Calculated properties

At the r2SCAN meta-GGA level, MnP-type NiGe shows a cell volume per atom of 13.3 Å^3/atom. Experiment gives it a volume of 13.40 Å³/atom (diffraction).
According to r2SCAN meta-GGA, Ba2 Cu7 S6 (Amm2) has a cell volume per atom of 18.6 Å^3/atom.
At the r2SCAN meta-GGA level, Al12 Os1 (Im-3) shows a cell volume per atom of 16.0 Å^3/atom.
At the r²SCAN+D4 level, Ge1 O1 (Pnma) shows a cell volume per atom of 15.6 Å^3/atom.